Calculated properties

Within DFT (PBE), trigonal PbSi$_3$C$_2$Ge$_2$ in P3m1 is found to have a lattice constant a of 3.208 Å, a lattice constant c of 14.90 Å, a density of 5.760 g/cm³ and a mean distance to the nearest neighbour of 2.206 Å. Within DFT (PBE), trigonal Mg$_3$S$_2$Se in P3m1 is found to have a lattice constant a of 4.102 Å, a lattice constant c of 20.04 Å, a density of 2.456 g/cm³ and a mean distance to the nearest neighbour of 2.491 Å. trigonal GeSi$_3$ in P3m1 (at 2 GPa) was studied in DFT (PBEsol), where its lattice constant a equals 3.843 Å, its lattice constant c equals 6.349 Å, its density equals 3.208 g/cm³, its mean distance to the nearest neighbour equals 2.354 Å, its shortest distance from Si to its first shell of neighbours equals 2.348 Å and its longest distance from Si to its first shell of neighbours equals 2.399 Å. monoclinic SbGaSe$_2$Te in C2/m (+3% biaxial strain in the (100) plane) was studied in r2SCAN+D3(BJ), where its lattice constant a equals 18.70 Å, its lattice constant b equals 4.040 Å, its lattice constant c equals 7.141 Å, its density equals 5.909 g/cm³, its mean distance to the nearest neighbour equals 2.708 Å and its shortest distance from Se to its first shell of neighbours equals 2.563 Å. orthorhombic Ba$_2$TiSnO$_6$ in Pmm2 (+1.5% biaxial strain in the (001) plane) was studied in DFT (PBE), where its lattice constant a equals 4.159 Å, its lattice constant b equals 8.263 Å, its lattice constant c equals 4.128 Å, its density equals 6.289 g/cm³, its mean distance to the nearest neighbour equals 2.158 Å and its shortest distance from Ti to its first shell of neighbours equals 1.817 Å. PbSnO3 in I4/m (-1% biaxial strain in the (001) plane) was studied in DFT (PBEsol), where its lattice constant a equals 13.06 Å, its lattice constant c equals 3.937 Å, its density equals 7.394 g/cm³, its mean distance to the nearest neighbour equals 2.039 Å, its shortest distance from Sn to its first shell of neighbours equals 1.957 Å and its longest distance from Sn to its first shell of neighbours equals 2.187 Å. Measurements on unstrained PbSnO3 (phase not stated) find a density of 8.1 g/cm³. tetragonal Sr$_5$Si$_3$ in I4/mcm (+1% biaxial strain in the (001) plane) was studied in DFT (PBEsol), where its lattice constant a equals 8.053 Å, its lattice constant c equals 15.51 Å, its density equals 3.449 g/cm³, its mean distance to the nearest neighbour equals 3.068 Å, its shortest distance from Si to its first shell of neighbours equals 2.450 Å and its longest distance from Si to its first shell of neighbours equals 3.403 Å. Experiment gives unstrained Sr5Si3 (I4/mcm) a = 8.089, c = 15.733 Å (298 K, diffraction). monoclinic Ag$_5$CuSn$_2$ in Pm was studied in r2SCAN meta-GGA, where its lattice constant a equals 7.891 Å, its lattice constant b equals 4.683 Å, its lattice constant c equals 7.906 Å, its density equals 9.636 g/cm³, its mean distance to the nearest neighbour equals 2.869 Å and its β of the conventional cell equals 97.54 °. Within DFT (PBE), tetragonal BaTiO3 in P4mm is found to have a lattice constant a of 3.991 Å, a lattice constant c of 4.219 Å, a density of 5.762 g/cm³, a mean distance to the nearest neighbour of 2.090 Å, a shortest distance from Ba to its first shell of neighbours of 2.813 Å and a longest distance from Ba to its first shell of neighbours of 2.997 Å. In the lab, it shows a = 3.99, c = 4.03 Å (tetragonal perovskite) and a density of 5.9 g/cm³. Within PBE+D3(BJ), Bi2Sr2MgCu2O8 in I4/mmm (at 4.5 GPa) is found to have a lattice constant a of 3.660 Å, a lattice constant c of 29.65 Å, a density of 7.295 g/cm³, a mean distance to the nearest neighbour of 2.128 Å, a shortest distance from Cu to its first shell of neighbours of 1.830 Å and a longest distance from Cu to its first shell of neighbours of 1.830 Å. Within DFT (PBE), NiAs-type PtBi in P6$_3$/mmc is found to have a lattice constant a of 4.431 Å, a lattice constant c of 5.565 Å, a density of 14.18 g/cm³ and a mean distance to the nearest neighbour of 2.847 Å. In experiments on it, a = 4.315, c = 5.49 Å (NiAs type, powder, 298 K, X-ray diffraction). Within r2SCAN meta-GGA, trigonal AuCoSn$_2$ in P3m1 (+1% biaxial strain in the (0001) plane) is found to have a lattice constant a of 4.150 Å, a lattice constant c of 15.79 Å, a density of 10.43 g/cm³, a mean distance to the nearest neighbour of 2.596 Å, a shortest distance from Co to its first shell of neighbours of 2.375 Å and a longest distance from Co to its first shell of neighbours of 2.682 Å.